Relaxed structures from a DFT study of Zn on Bi's site in SrBi2Ta2O9 (Cmc21)

They can include metastable forms and reference structures, such as a clean host or a free molecule. Learned potentials proposed many of the starting structures, and made any amorphous part.

A periodic cell (Bi35O162Sr18Ta36Zn, charge -1), relaxed in r2SCAN:
252
Lattice="12.5713 8.3291 0 12.5713 -8.3291 0 0 0 -16.6749" pbc="T T T"
Zn 5.933 1.474 -16.406
Bi 7.576 -1.259 -16.294
Bi 17.618 -1.227 -16.315
Bi 20.131 1.562 -16.294
Bi 17.606 4.326 -16.308
Bi 7.592 4.357 -16.28
O 10.467 -2.692 -15.526
O 14.684 -2.692 -15.516
O 2.137 0.069 -15.49
O 23.041 0.084 -15.521
O 10.466 2.866 -15.516
O 14.69 2.856 -15.52
O 10.876 -5.493 -15.395
O 14.348 -5.498 -15.385
O 10.877 0.057 -15.395
O 14.27 0.055 -15.399
O 10.902 5.614 -15.4
O 14.271 5.608 -15.401
O 6.314 -2.701 -15.116
O 18.867 -2.67 -15.129
O 6.303 0.055 -15.119
O 18.874 0.098 -15.115
O 6.441 2.865 -15.057
O 18.854 2.864 -15.107
O 12.57 -7.164 -14.086
O 12.579 -1.633 -14.081
O 8.634 -1.046 -14.107
O 16.527 -0.992 -14.114
O 21.209 1.775 -14.116
O 12.583 3.918 -14.08
O 16.528 4.549 -14.126
O 8.656 4.595 -14.109
Ta 10.497 -6.925 -14.006
Sr 12.593 -4.165 -13.991
Ta 10.488 -1.378 -14.007
Ta 14.683 -1.375 -14.011
Ta 2.178 1.416 -14.002
Sr 12.576 1.399 -13.99
Ta 10.499 4.189 -14.006
Ta 14.682 4.185 -14.012
Sr 12.595 6.978 -13.985
O 3.979 1.776 -13.857
Bi 17.628 -4.457 -13.624
Bi 5.053 -1.533 -13.559
Bi 7.553 -4.343 -13.523
Bi 20.113 -1.571 -13.521
Bi 7.558 1.206 -13.544
Bi 17.606 1.211 -13.535
O 10.472 -2.859 -12.741
O 14.692 -2.851 -12.737
O 2.09 -0.081 -12.733
O 23.04 -0.08 -12.738
O 10.457 2.703 -12.739
O 14.697 2.699 -12.744
O 10.876 -5.603 -12.613
O 14.241 -5.598 -12.615
O 10.879 -0.052 -12.618
O 14.271 -0.052 -12.621
O 10.9 5.503 -12.614
O 14.276 5.497 -12.617
O 6.306 -2.86 -12.345
O 18.845 -2.881 -12.342
O 6.278 -0.092 -12.336
O 18.872 -0.088 -12.331
O 6.336 2.674 -12.315
O 18.848 2.687 -12.332
O 16.523 -4.574 -11.322
O 8.629 -4.546 -11.329
O 12.571 -3.913 -11.288
O 3.957 -1.768 -11.339
O 21.205 -1.773 -11.332
O 8.634 0.996 -11.308
O 16.525 1.003 -11.336
O 12.579 1.637 -11.305
O 12.577 7.184 -11.286
Sr 12.583 -6.95 -11.218
Ta 10.483 -4.173 -11.228
Ta 14.689 -4.186 -11.24
Ta 2.111 -1.393 -11.235
Sr 12.583 -1.399 -11.208
Ta 10.476 1.379 -11.229
Ta 14.679 1.378 -11.234
Sr 12.583 4.159 -11.2
Ta 10.48 6.931 -11.229
Bi 7.548 -1.205 -10.756
Bi 17.61 -1.225 -10.767
Bi 5.028 1.571 -10.78
Bi 7.529 4.337 -10.782
Bi 17.608 4.355 -10.765
Bi 20.113 1.567 -10.749
O 10.455 -2.692 -9.96
O 14.695 -2.7 -9.961
O 2.127 0.075 -9.953
O 23.03 0.08 -9.96
O 10.465 2.856 -9.958
O 14.694 2.856 -9.962
O 10.88 -5.498 -9.837
O 14.27 -5.5 -9.838
O 10.89 0.057 -9.838
O 14.274 0.055 -9.841
O 10.88 5.606 -9.836
O 14.277 5.606 -9.841
O 6.305 -2.681 -9.558
O 18.845 -2.687 -9.562
O 6.276 0.095 -9.559
O 18.874 0.088 -9.559
O 6.299 2.87 -9.563
O 18.843 2.871 -9.556
O 8.63 -0.998 -8.553
O 16.528 -1.003 -8.553
O 21.2 1.778 -8.552
O 16.528 4.553 -8.556
O 12.576 -7.186 -8.524
Ta 10.479 -6.925 -8.453
Ta 14.68 -6.921 -8.454
O 12.579 -1.632 -8.523
Ta 10.477 -1.37 -8.454
Ta 14.681 -1.375 -8.457
O 3.953 1.778 -8.544
O 12.58 3.921 -8.522
Ta 10.47 4.183 -8.451
Ta 14.68 4.182 -8.454
O 8.628 4.555 -8.541
Sr 12.581 -4.151 -8.435
Sr 12.581 1.402 -8.428
Sr 12.58 6.953 -8.432
Bi 7.541 -4.345 -7.973
Bi 17.607 -4.34 -7.988
Bi 5.035 -1.561 -7.977
Bi 20.117 -1.571 -7.978
Bi 7.54 1.217 -7.984
Bi 17.605 1.203 -7.973
O 10.462 -2.854 -7.184
O 14.695 -2.855 -7.183
O 2.121 -0.074 -7.178
O 23.035 -0.078 -7.183
O 10.459 2.699 -7.182
O 14.693 2.699 -7.184
O 10.884 -5.607 -7.06
O 14.27 -5.605 -7.059
O 10.882 -0.053 -7.059
O 14.276 -0.054 -7.062
O 10.885 5.499 -7.059
O 14.276 5.5 -7.061
O 6.301 -2.868 -6.777
O 18.844 -2.868 -6.783
O 6.277 -0.093 -6.784
O 18.878 -0.094 -6.774
O 6.306 2.692 -6.79
O 18.846 2.682 -6.775
O 16.526 -4.552 -5.777
O 8.631 -4.549 -5.775
O 3.954 -1.772 -5.776
O 21.204 -1.766 -5.783
O 8.627 1.001 -5.772
O 16.526 1.006 -5.775
Ta 10.481 -4.175 -5.675
Ta 14.679 -4.174 -5.672
O 12.579 -3.916 -5.749
Ta 2.106 -1.396 -5.673
Sr 12.578 -1.393 -5.653
Ta 10.473 1.38 -5.675
Ta 14.679 1.38 -5.672
O 12.576 1.636 -5.748
Sr 12.579 4.156 -5.652
Ta 10.479 6.931 -5.674
O 12.579 7.188 -5.749
Sr 12.581 -6.948 -5.649
Bi 7.54 -1.228 -5.206
Bi 17.611 -1.218 -5.187
Bi 5.034 1.581 -5.201
Bi 20.114 1.568 -5.191
Bi 7.543 4.34 -5.194
Bi 17.601 4.352 -5.178
O 10.465 -2.697 -4.408
O 14.688 -2.693 -4.404
O 2.116 0.076 -4.396
O 23.04 0.083 -4.404
O 10.459 2.856 -4.401
O 14.695 2.86 -4.403
O 10.888 -5.494 -4.281
O 14.274 -5.495 -4.28
O 10.876 0.06 -4.28
O 14.268 0.06 -4.283
O 10.884 5.61 -4.282
O 14.27 5.607 -4.284
O 6.301 -2.677 -3.992
O 18.862 -2.671 -4.01
O 6.278 0.091 -4.006
O 18.875 0.098 -3.995
O 6.34 2.837 -4.008
O 18.85 2.875 -3.993
O 12.585 -7.176 -2.963
O 12.566 -1.617 -2.974
O 8.624 -1.022 -3.026
O 16.521 -0.999 -2.99
O 3.958 1.767 -3.031
O 21.208 1.781 -2.997
O 12.574 3.918 -2.969
O 8.632 4.556 -3.004
O 16.524 4.561 -2.99
Ta 10.485 -6.923 -2.893
Ta 14.688 -6.923 -2.889
Sr 12.587 -4.148 -2.861
Ta 10.474 -1.375 -2.898
Ta 14.673 -1.37 -2.893
Sr 12.568 1.4 -2.866
Ta 10.479 4.182 -2.892
Ta 14.676 4.188 -2.889
Sr 12.582 6.96 -2.87
Bi 7.549 1.218 -2.498
Bi 7.552 -4.344 -2.408
Bi 20.12 -1.572 -2.418
Bi 5.042 -1.543 -2.373
Bi 17.607 1.21 -2.405
Bi 17.6 -4.377 -2.323
O 10.466 -2.856 -1.629
O 14.646 -2.84 -1.626
O 2.129 -0.075 -1.619
O 23.044 -0.079 -1.63
O 10.451 2.699 -1.621
O 14.686 2.703 -1.623
O 10.888 -5.609 -1.5
O 14.301 -5.598 -1.497
O 10.843 -0.052 -1.495
O 14.265 -0.047 -1.506
O 10.886 5.5 -1.501
O 14.265 5.505 -1.504
O 6.314 -2.867 -1.207
O 18.863 -2.867 -1.213
O 6.317 -0.072 -1.209
O 18.88 -0.095 -1.218
O 6.354 2.661 -1.233
O 18.854 2.683 -1.213
O 16.553 -4.403 -0.269
O 8.635 -4.546 -0.219
O 12.577 -3.934 -0.173
O 3.949 -1.812 -0.231
O 21.213 -1.753 -0.214
O 16.519 1.01 -0.225
O 12.57 1.634 -0.186
O 12.589 7.202 -0.188
Sr 12.6 -6.933 -0.072
Ta 10.489 -4.175 -0.113
Ta 14.718 -4.173 -0.113
Ta 2.115 -1.383 -0.105
Sr 12.577 -1.403 -0.093
O 8.601 1.042 -0.142
Ta 10.453 1.381 -0.106
Ta 14.67 1.378 -0.115
Sr 12.582 4.156 -0.093
Ta 10.489 6.939 -0.113

A periodic cell (Bi35O162Sr18Ta36Zn, charge +1), relaxed in r2SCAN:
252
Lattice="12.5713 8.3291 0 12.5713 -8.3291 0 0 0 -16.6749" pbc="T T T"
O 6.003 0.15 -16.437
Bi 7.668 -1.38 -16.326
Bi 17.619 -1.19 -16.312
Bi 20.12 1.597 -16.277
Bi 17.608 4.368 -16.285
Bi 7.572 4.35 -16.248
Zn 5.121 2.055 -16.118
O 10.454 -2.679 -15.545
O 14.695 -2.72 -15.491
O 2.019 0.032 -15.51
O 23.053 0.087 -15.515
O 14.711 2.847 -15.503
O 10.429 2.869 -15.52
O 10.878 -5.489 -15.397
O 14.231 -5.515 -15.395
O 14.266 0.04 -15.391
O 10.886 0.066 -15.395
O 10.896 5.615 -15.396
O 14.242 5.585 -15.406
O 18.835 -2.667 -15.062
O 6.322 -2.612 -15.119
O 18.879 0.115 -15.102
O 18.855 2.892 -15.072
O 6.443 2.951 -14.936
O 4.01 1.686 -14.382
O 8.588 -1.002 -14.28
O 12.532 -1.637 -14.063
O 16.52 -0.994 -14.069
Ta 2.194 1.401 -14.064
O 21.207 1.792 -14.098
O 12.576 3.903 -14.076
O 8.653 4.622 -14.074
O 16.518 4.589 -14.089
O 12.573 -7.156 -14.027
Ta 10.499 -6.926 -14.003
Sr 12.594 -4.171 -13.971
Ta 10.466 -1.375 -14.017
Ta 14.688 -1.373 -14.002
Sr 12.568 1.392 -13.991
Ta 10.488 4.196 -14.004
Ta 14.658 4.181 -14.008
Sr 12.59 6.984 -13.999
Bi 7.573 -4.356 -13.473
Bi 17.714 -4.26 -13.541
Bi 20.149 -1.522 -13.503
Bi 17.621 1.224 -13.518
Bi 4.943 -1.615 -13.421
Bi 7.626 1.35 -13.313
O 10.395 -2.85 -12.75
O 2.189 -0.064 -12.753
O 10.428 2.704 -12.75
O 14.69 -2.838 -12.715
O 23.025 -0.083 -12.738
O 14.683 2.705 -12.726
O 10.855 -5.597 -12.613
O 14.41 -5.606 -12.638
O 10.796 -0.056 -12.62
O 14.251 -0.046 -12.616
O 10.913 5.508 -12.606
O 14.261 5.511 -12.627
O 6.276 -0.071 -12.441
O 6.278 -2.885 -12.303
O 18.884 -2.843 -12.314
O 18.88 -0.079 -12.312
O 18.851 2.68 -12.296
O 6.342 2.742 -12.224
O 3.954 -1.788 -11.379
O 8.62 -4.548 -11.31
O 12.567 -3.945 -11.342
O 21.206 -1.751 -11.322
O 16.522 1.012 -11.31
O 8.601 1.104 -11.343
O 12.532 1.638 -11.328
O 12.61 7.216 -11.312
Sr 12.599 -6.915 -11.242
O 16.557 -4.501 -11.183
Ta 10.479 -4.174 -11.228
Ta 14.714 -4.178 -11.226
Ta 2.081 -1.376 -11.234
Sr 12.566 -1.411 -11.213
Ta 10.515 1.403 -11.212
Ta 14.688 1.37 -11.23
Sr 12.593 4.168 -11.199
Ta 10.478 6.935 -11.229
Bi 7.509 -1.229 -10.697
Bi 17.609 -1.218 -10.726
Bi 4.992 1.624 -10.658
Bi 20.121 1.55 -10.72
Bi 7.555 4.346 -10.68
Bi 17.606 4.301 -10.71
O 10.487 -2.686 -9.969
O 14.641 -2.693 -9.95
O 2.151 0.089 -9.963
O 23.056 0.085 -9.96
O 10.458 2.876 -9.957
O 14.661 2.85 -9.958
O 10.876 -5.493 -9.834
O 14.256 -5.497 -9.846
O 10.847 0.07 -9.838
O 14.241 0.063 -9.843
O 10.891 5.619 -9.835
O 14.296 5.617 -9.842
O 6.298 -2.688 -9.537
O 18.84 -2.673 -9.522
O 6.248 0.098 -9.546
O 18.872 0.092 -9.533
O 6.314 2.878 -9.474
O 18.854 2.861 -9.524
O 8.608 -1.032 -8.586
O 16.507 -0.993 -8.568
O 3.947 1.792 -8.556
O 12.59 -7.184 -8.523
Ta 10.478 -6.922 -8.45
O 12.557 -1.611 -8.507
Ta 14.661 -1.374 -8.451
O 21.2 1.761 -8.533
O 12.573 3.93 -8.522
O 16.524 4.527 -8.532
O 8.635 4.566 -8.525
Ta 14.655 -6.919 -8.443
Sr 12.576 -4.143 -8.432
Ta 10.464 -1.378 -8.442
Sr 12.573 1.4 -8.406
Ta 10.483 4.191 -8.436
Ta 14.672 4.177 -8.444
Sr 12.579 6.957 -8.421
Bi 17.597 1.212 -7.951
Bi 7.558 -4.338 -7.941
Bi 17.597 -4.323 -7.918
Bi 5.025 -1.559 -7.922
Bi 20.114 -1.546 -7.934
Bi 7.516 1.223 -7.907
O 10.439 -2.859 -7.187
O 14.691 -2.844 -7.171
O 2.122 -0.076 -7.181
O 23.044 -0.076 -7.177
O 10.464 2.702 -7.177
O 14.675 2.701 -7.172
O 10.887 -5.603 -7.061
O 14.275 -5.596 -7.059
O 10.847 -0.051 -7.057
O 14.27 -0.047 -7.056
O 10.888 5.508 -7.051
O 14.267 5.505 -7.061
O 6.291 -2.895 -6.766
O 18.869 -0.083 -6.751
O 18.84 -2.853 -6.743
O 6.256 -0.096 -6.735
O 6.3 2.699 -6.716
O 18.841 2.69 -6.749
O 8.628 -4.557 -5.768
O 3.949 -1.781 -5.768
O 21.195 -1.764 -5.771
O 16.524 1.018 -5.767
O 16.516 -4.555 -5.741
Ta 10.477 -4.174 -5.666
Ta 14.668 -4.173 -5.658
O 12.571 -3.908 -5.749
O 8.614 1.016 -5.745
Ta 10.467 1.38 -5.661
Ta 14.675 1.37 -5.663
O 12.566 1.627 -5.73
Ta 10.471 6.934 -5.669
Ta 14.67 6.93 -5.666
O 12.576 7.189 -5.728
Sr 12.57 -6.947 -5.645
Sr 12.574 -1.391 -5.64
Sr 12.573 4.153 -5.645
Bi 20.116 1.548 -5.179
Bi 7.522 4.344 -5.156
Bi 17.615 4.308 -5.236
Bi 7.534 -1.176 -5.074
Bi 17.596 -1.215 -5.149
Bi 5.015 1.57 -5.111
O 10.468 -2.691 -4.402
O 14.697 -2.698 -4.386
O 2.126 0.085 -4.4
O 23.021 0.084 -4.398
O 10.442 2.861 -4.401
O 14.695 2.858 -4.397
O 10.878 -5.496 -4.277
O 14.243 -5.498 -4.282
O 10.875 0.054 -4.274
O 14.281 0.054 -4.272
O 10.86 5.605 -4.276
O 14.272 5.607 -4.28
O 6.267 -2.711 -3.987
O 18.833 -2.674 -3.962
O 18.877 0.095 -3.969
O 18.839 2.862 -3.991
O 6.267 0.114 -3.885
O 6.293 2.883 -3.927
O 12.564 -7.188 -2.958
O 12.598 -1.64 -2.953
O 8.627 -1.021 -2.966
O 16.525 -0.984 -2.984
O 3.925 1.818 -3.008
O 21.19 1.792 -2.994
O 12.568 3.91 -2.975
O 8.602 4.523 -2.961
Ta 10.465 -6.927 -2.892
Ta 14.659 -6.926 -2.885
Sr 12.567 -4.153 -2.867
Ta 10.473 -1.369 -2.884
Ta 14.676 -1.381 -2.875
Sr 12.574 1.389 -2.862
Ta 10.454 4.179 -2.889
Ta 14.636 4.167 -2.887
O 16.5 4.579 -2.929
Sr 12.554 6.951 -2.877
Bi 7.53 -4.345 -2.429
Bi 4.898 -1.696 -2.425
Bi 20.095 -1.566 -2.376
Bi 17.6 1.225 -2.401
Bi 17.571 -4.357 -2.316
Bi 7.52 1.368 -2.328
O 10.478 -2.856 -1.626
O 14.754 -2.866 -1.597
O 2.118 -0.088 -1.629
O 23.006 -0.075 -1.621
O 10.466 2.695 -1.624
O 14.684 2.69 -1.617
O 10.865 -5.606 -1.496
O 14.249 -5.603 -1.503
O 10.901 -0.058 -1.497
O 14.271 -0.059 -1.487
O 10.849 5.497 -1.5
O 14.206 5.49 -1.516
O 6.29 -2.851 -1.219
O 18.82 -2.838 -1.151
O 18.872 -0.076 -1.199
O 6.153 -0.022 -1.222
O 18.845 2.699 -1.204
O 6.282 2.725 -1.115
O 3.886 -1.885 -0.274
O 8.642 0.967 -0.262
O 8.614 -4.488 -0.196
O 12.589 -3.917 -0.184
O 21.186 -1.75 -0.168
O 16.522 1 -0.205
O 12.577 1.641 -0.169
O 12.554 7.178 -0.221
Sr 12.565 -6.958 -0.084
O 16.507 -4.702 -0.145
Ta 10.476 -4.181 -0.115
Ta 14.668 -4.198 -0.101
Sr 12.574 -1.401 -0.082
Ta 10.473 1.376 -0.109
Ta 14.674 1.374 -0.104
Sr 12.551 4.152 -0.092
Ta 10.465 6.934 -0.112
Ta 14.635 6.915 -0.126

A periodic cell (Bi35O162Sr18Ta36Zn, charge +3), relaxed in r2SCAN with forces of up to 0.11 eV/Å left:
252
Lattice="12.5713 8.3291 0 12.5713 -8.3291 0 0 0 -16.6749" pbc="T T T"
Bi 17.625 -1.237 -16.36
Zn 6.438 1.58 -16.438
Bi 20.155 1.529 -16.263
Bi 17.618 4.268 -16.315
Bi 7.714 4.504 -16.228
Bi 7.704 -1.41 -16.09
O 10.43 -2.679 -15.571
O 14.673 -2.706 -15.508
O 2.138 0.037 -15.488
O 23.043 0.104 -15.546
O 14.65 2.828 -15.52
O 10.44 2.891 -15.548
O 10.833 -5.484 -15.391
O 14.386 -5.512 -15.4
O 14.268 0.032 -15.417
O 10.772 0.064 -15.403
O 10.924 5.622 -15.419
O 14.26 5.586 -15.425
O 6.347 0.033 -15.328
O 6.345 -2.767 -15.102
O 18.867 -2.636 -15.138
O 18.851 0.106 -15.143
O 18.862 2.838 -15.102
O 6.552 2.928 -15.027
O 8.679 4.681 -14.151
O 12.553 -7.141 -14.107
O 12.529 -1.638 -14.121
O 8.594 -1.168 -14.123
O 16.531 -1.003 -14.096
O 21.192 1.741 -14.118
O 12.555 3.907 -14.092
O 16.524 4.537 -14.122
Ta 10.503 -6.931 -14.006
Sr 12.602 -4.195 -13.997
Ta 10.529 -1.405 -14.001
Ta 14.705 -1.376 -14.02
Ta 2.213 1.408 -14.016
Sr 12.556 1.387 -14.015
Ta 10.526 4.194 -14.011
Ta 14.674 4.181 -14.028
Sr 12.602 6.99 -14.001
O 4.007 1.752 -13.832
Bi 17.667 -4.46 -13.689
Bi 17.587 1.22 -13.571
Bi 7.563 -4.364 -13.508
Bi 4.998 -1.571 -13.525
Bi 20.12 -1.528 -13.521
Bi 7.575 1.216 -13.474
O 10.461 -2.885 -12.759
O 23.05 -0.1 -12.759
O 10.407 2.697 -12.769
O 14.661 -2.837 -12.73
O 2.062 -0.069 -12.733
O 14.666 2.707 -12.74
O 10.85 -5.615 -12.608
O 14.254 -5.596 -12.635
O 10.828 -0.068 -12.629
O 14.234 -0.052 -12.648
O 10.9 5.498 -12.611
O 14.256 5.5 -12.646
O 18.852 -2.89 -12.378
O 6.254 -0.11 -12.372
O 6.286 -2.881 -12.34
O 18.845 -0.073 -12.344
O 6.342 2.675 -12.317
O 18.821 2.682 -12.336
O 3.949 -1.771 -11.416
O 8.6 1.01 -11.359
O 16.501 0.985 -11.352
O 8.61 -4.557 -11.313
O 16.517 -4.582 -11.283
Ta 14.683 -4.195 -11.255
O 12.551 -3.924 -11.292
O 21.185 -1.757 -11.346
Ta 14.664 1.368 -11.253
O 12.532 1.63 -11.32
O 12.576 7.175 -11.268
Sr 12.583 -6.951 -11.242
Ta 10.47 -4.181 -11.234
Sr 12.571 -1.407 -11.205
Ta 10.463 1.391 -11.232
Sr 12.582 4.158 -11.205
Ta 10.464 6.929 -11.243
Ta 14.66 6.935 -11.249
Bi 7.496 -1.225 -10.758
Bi 17.567 -1.222 -10.816
Bi 20.1 1.533 -10.804
Bi 4.983 1.576 -10.813
Bi 7.51 4.328 -10.84
Bi 17.584 4.314 -10.801
O 10.437 -2.686 -9.97
O 23.003 0.089 -9.982
O 14.689 2.827 -9.953
O 10.419 2.863 -9.973
O 14.245 -5.515 -9.857
O 14.685 -2.72 -9.948
O 14.251 0.043 -9.866
O 2.145 0.06 -9.949
O 14.308 5.593 -9.863
O 10.867 -5.493 -9.839
O 10.836 0.059 -9.842
O 10.84 5.609 -9.842
O 6.265 -2.709 -9.584
O 18.821 -2.7 -9.6
O 6.22 0.071 -9.565
O 18.854 0.065 -9.587
O 18.824 2.837 -9.595
O 6.259 2.89 -9.618
O 16.518 -0.986 -8.585
O 3.932 1.807 -8.554
O 21.181 1.782 -8.566
O 12.577 3.932 -8.565
O 12.554 -7.192 -8.543
Ta 10.474 -6.923 -8.483
Ta 14.657 -6.919 -8.472
Sr 12.565 -4.146 -8.466
O 12.574 -1.625 -8.52
Ta 10.45 -1.377 -8.466
Ta 14.669 -1.378 -8.475
O 8.596 -1.02 -8.491
Ta 10.442 4.193 -8.467
Ta 14.656 4.173 -8.466
O 8.599 4.551 -8.475
O 16.516 4.553 -8.512
Sr 12.571 6.941 -8.461
Sr 12.571 1.399 -8.444
Bi 17.574 -4.316 -8.157
Bi 7.555 -4.418 -8.09
Bi 20.098 -1.517 -8.095
Bi 4.973 -1.583 -8.042
Bi 7.505 1.198 -7.97
Bi 17.567 1.19 -8.014
O 10.469 -2.855 -7.189
O 14.718 -2.835 -7.159
O 2.077 -0.059 -7.169
O 23.013 -0.079 -7.209
O 10.525 2.708 -7.194
O 14.641 2.714 -7.154
O 10.866 -5.607 -7.069
O 14.245 -5.589 -7.08
O 10.876 -0.058 -7.066
O 14.283 -0.042 -7.079
O 10.881 5.496 -7.069
O 14.232 5.509 -7.087
O 18.792 -2.809 -6.865
O 6.234 2.742 -6.869
O 6.29 -2.892 -6.848
O 18.875 -0.079 -6.811
O 18.83 2.703 -6.811
O 6.27 -0.153 -6.738
O 21.176 -1.769 -5.857
O 8.6 1.088 -5.882
O 8.595 -4.52 -5.793
O 3.916 -1.813 -5.832
O 16.532 1.024 -5.807
Sr 12.565 -6.964 -5.67
O 16.495 -4.638 -5.724
Ta 10.442 -4.193 -5.694
Ta 14.605 -4.171 -5.68
O 12.581 -3.899 -5.74
Sr 12.576 -1.374 -5.702
Ta 23.038 -1.377 -5.718
Ta 10.445 1.376 -5.714
Ta 14.679 1.368 -5.68
O 12.574 1.568 -5.681
Sr 12.555 4.129 -5.706
Ta 14.666 6.917 -5.7
O 12.527 7.167 -5.727
Bi 7.541 -1.473 -5.487
Bi 7.561 4.465 -5.447
Bi 17.649 -1.211 -5.269
Bi 4.918 1.789 -5.279
Bi 17.598 4.242 -5.35
Bi 20.118 1.575 -5.2
O 10.394 -2.701 -4.424
O 14.67 -2.718 -4.373
O 2.104 0.05 -4.397
O 23 0.085 -4.428
O 10.46 2.827 -4.414
O 14.717 2.838 -4.38
O 10.869 -5.491 -4.296
O 14.231 -5.519 -4.305
O 10.699 0.042 -4.266
O 14.316 0.017 -4.283
O 10.77 5.601 -4.28
O 14.245 5.584 -4.307
O 6.203 -2.674 -4.174
O 18.92 -2.654 -4.108
O 6.386 2.872 -4.136
O 18.901 0.068 -3.994
O 18.81 2.856 -4.032
O 6.869 0.028 -3.758
O 3.935 1.833 -3.104
O 12.561 -7.174 -2.975
O 12.495 -1.592 -3.006
O 8.444 -1.529 -3.008
O 21.189 1.787 -3.022
O 12.552 3.91 -3.01
O 8.575 4.222 -2.957
Ta 10.475 -6.934 -2.904
Sr 12.589 -4.189 -2.863
Ta 10.592 -1.422 -2.91
Ta 14.759 -1.37 -2.899
O 16.581 -1.087 -2.91
Ta 2.111 1.397 -2.911
Sr 12.541 1.378 -2.896
Ta 10.522 4.198 -2.917
Ta 14.615 4.182 -2.906
O 16.501 4.618 -2.94
Sr 12.563 6.98 -2.902
Bi 7.922 2.032 -2.802
O 7.417 -0.644 -2.562
Bi 4.912 -1.836 -2.47
Bi 20.06 -1.532 -2.48
Bi 7.589 -4.38 -2.405
Bi 17.621 1.239 -2.417
Bi 17.546 -4.334 -2.294
O 10.524 -2.903 -1.659
O 23.01 -0.103 -1.662
O 10.486 2.667 -1.665
O 14.569 -2.825 -1.621
O 2.128 -0.072 -1.631
O 14.627 2.719 -1.621
O 10.867 -5.635 -1.498
O 14.3 -5.596 -1.516
O 10.683 -0.092 -1.507
O 14.239 -0.057 -1.538
O 10.835 5.486 -1.514
O 14.202 5.505 -1.538
O 6.365 2.561 -1.412
O 18.889 -0.107 -1.253
O 6.275 -2.916 -1.247
O 18.853 -2.851 -1.243
O 18.855 2.66 -1.22
O 8.612 -4.511 -0.272
O 16.552 -4.359 -0.323
O 3.914 -1.884 -0.33
O 16.496 1.023 -0.27
O 8.515 1.194 -0.204
O 12.521 1.572 -0.201
O 12.579 7.208 -0.218
Sr 12.607 -6.928 -0.075
Ta 10.483 -4.192 -0.118
Ta 14.692 -4.174 -0.122
O 12.576 -3.966 -0.149
O 21.203 -1.734 -0.135
Sr 12.565 -1.402 -0.089
Ta 23.064 -1.372 -0.111
Ta 10.391 1.391 -0.111
Ta 14.646 1.362 -0.134
Sr 12.567 4.128 -0.095
Ta 14.665 6.937 -0.127
